[r²SCAN] Ni2In-type SrF₂: density ρ = 4.97 g/cc, formation energy with respect to competing phases = 139 meV per atom, E_coh = 5.29 eV per atom; vs measured: SrF2 (Fm-3m): density = 4.24 g/cm³ (theoretical full density); SrF2 (fluorite, Fm-3m): cohesive energy = 5.29 eV per atom
[r²SCAN] C5 Th7 (space group Immm, No. 71): average volume per atom = 22.3 Å3/atom
[r²SCAN] Dy1 Li2 O4 V1 (space group Cmmm, No. 65): ΔEf = -2.77 eV per atom
[r²SCAN] Ni1 Si1 V1 (space group Pnma, No. 62): ΔEf = -0.62 eV per atom
[r2SCAN+U] F11 Mn2 Rb7 (space group I4/mmm, No. 139): density ρ = 3.93 g/cc, formation energy with respect to competing phases = 12 meV per atom
[HSE] Ba1 Ca1 O8 P2 Tl2 (space group P3̄m1, No. 164): ΔEf = -2.42 eV per atom
[r²SCAN] La2CAs (space group I-42d): net magnetization = 0.00 μB per atom
[HSE] Al2 Se3 (space group Cc, No. 9): calculated energy band gap = 2.94 eV; vs measured: band gap = 3.1 eV (α, monoclinic)
[HSE06 with spin-orbit coupling] Cu1 Nb1 O3 (space group C2/m, No. 12): HSE06 band gap including spin-orbit coupling = 2.27 eV, HSE06 spin splitting at the valence band maximum = 0.000 meV, Rashba parameter at the valence band maximum (HSE06) = 0.00 eV Å, CBM spin splitting (HSE06) = 0.000 meV, HSE06 conduction-band-edge Rashba constant = 0.00 eV Å, valley splitting Δv of the valence band edge at the HSE06 level = 0.000 meV; vs measured: band gap = 1.89 eV (powder, diffuse reflectance)
[r2SCAN+U] Ca1 Ni1 O2 (space group Fd3̄m, No. 227): net magnetization = 0.50 μB per atom
[r²SCAN] Cu1 Re3 Ti4 (space group Im3̄m, No. 229): ΔEf = -0.36 eV per atom
[r2SCAN+rVV10] Bi1 Cs1 P2 S6 (space group Pc, No. 7): density ρ = 3.70 g/cc, formation energy with respect to competing phases = 55 meV per atom, E_coh = 3.48 eV per atom
[r²SCAN] As2 Nb1 O8 Rb1 (space group C2/m, No. 12): density ρ = 3.75 g/cc, formation energy with respect to competing phases = -6 meV per atom, E_coh = 4.90 eV per atom
[r²SCAN] Cd1 Mn1 S4 Zn2 (space group P3m1, No. 156): density ρ = 4.12 g/cc, formation energy with respect to competing phases = 30 meV per atom, E_coh = 3.33 eV per atom
[r2SCAN+U] Fe1 O6 Sr2 Te1 (space group P2₁/c, No. 14): largest local moment = 3.40 Bohr magnetons, saturation magnetisation μ_0M_s = 0.00 T, energetic preference for ferromagnetism over the lowest-lying alternative ordering = -21 meV per magnetic atom
[r2SCAN+rVV10] half-Heusler VNiSb: average volume per atom = 16.6 Å3/atom
[HSE] Cl6 Cs2 Hg1 Pd1 (space group P4/mmm, No. 123): calculated energy band gap = 1.09 eV
[r2SCAN+rVV10] Ag1 Fe1 I4 (space group I4̄2m, No. 121): net magnetization = 0.00 μB per atom
[GGA-PBE] Lu1 Rh4 Zn3 (space group Cmmm, No. 65): density ρ = 10.84 g/cc, formation energy with respect to competing phases = -7 meV per atom, E_coh = 4.33 eV per atom, density of states at the Fermi energy = 0.52 per eV per atom
[r²SCAN] breathing pyrochlore CuGaCr₄S₈: largest local moment = 2.73 Bohr magnetons, saturation magnetisation μ_0M_s = 0.00 T, energetic preference for ferromagnetism over the lowest-lying alternative ordering = -3 meV per magnetic atom; vs measured: ordered moment = 2.47 μB (for Cr, 2 K, powder neutron diffraction)
[r2SCAN+rVV10] 2H-MoSe2 (space group P63/mmc): ΔEf = -0.76 eV per atom; vs measured: formation enthalpy = -234.4 kJ/mol (298 K, fluorine combustion calorimetry)
[r²SCAN] Fe1 O6 Ru1 Sr2 (space group P4/mmm, No. 123): calculated energy band gap = 0.66 eV
[r2SCAN+rVV10] FeSb2O4 (space group P42/mbc): average volume per atom = 15.4 Å3/atom; vs measured: volume = 15.60 Å³/atom (diffraction)
[Boltzmann equation in PET-MAD, on a structure that the potential relaxed and DFT didn't] La1 O3 Y1 (space group R3c, No. 161), temperature: 300: directionally averaged lattice contribution to the thermal conductivity at 300 K (MLFF + BTE) = 7.05 W m-1 K-1, MLIP-BTE lattice thermal conductivity κL in the best-conducting direction at 300 K = 7.54 W m-1 K-1, lowest principal lattice thermal conductivity (LTC) at 300 K from a phonon BTE calculation with a machine learning potential (MLP) = 6.08 W m-1 K-1, ratio of maximum to minimum directional lattice thermal conductivity at 300 K from the Boltzmann transport equation with a machine learning interatomic potential = 1.24, directionally averaged lattice thermal conductivity κL of the isotopically pure crystal at 300 K from the phonon BTE with an ML potential = 7.05 W m-1 K-1, mean relative phonon linewidth at 300 K (BTE, machine-learning potential) = 2.3 %